DFT results

SnSi4C7 (P-6) | HSE06@PBE | computed band-gap energy: 0.76 eV
Sn<sub>5</sub>C<sub>3</sub> (Pm), at 3 GPa | DFT (r2SCAN) | computed band-gap energy: 0.00 eV
Ba<sub>2</sub>ZrTiO<sub>6</sub> (P4/mmm) | HSE03 | computed band-gap energy: 3.37 eV; vs experimental value: Ba2ZrTiO6 (alloy, Pm-3m): band gap 3.3 eV (diffuse reflectance)
Li<sub>2</sub>NbTaO<sub>6</sub> (R-3) | RPBE | computed band-gap energy: 2.84 eV
CuCoSeTe, 2D form, on the lattice of FeCoSeTe | DFT (LDA) | computed band-gap energy: 0.00 eV
wurtzite CdTe (P63mc) | revPBE | computed band-gap energy: 0.91 eV; vs experimental value: CdTe (wurtzite, P63mc): band gap 1.53 eV (nanostructure, micro-photoluminescence)
TiCrN<sub>2</sub> (P2/m) | DFT (PBEsol) | computed band-gap energy: 0.00 eV
MgLaYO<sub>4</sub> (I4mm), at 4 GPa | DFT (LDA) | computed band-gap energy: 2.57 eV
NiAs-type AuSn, -1% uniaxial strain along [1-100] | DFT (PBE) | computed band-gap energy: 0.00 eV; vs experimental value: unstrained AuSn (B8_1, P63/mmc): band gap 0 eV (a metal, no gap)
ordered CdS<sub>0.5</sub>Se<sub>0.5</sub> (C2/m), +1.5% biaxial strain in the (100) plane | DFT (r2SCAN) | computed band-gap energy: 0.71 eV
Al<sub>4</sub>AsN<sub>3</sub> (Cm) | DFT (LDA) | computed band-gap energy: 0.00 eV
LiAuTa<sub>2</sub>O<sub>6</sub> (R3) | DFT (PBEsol) | computed band-gap energy: 1.41 eV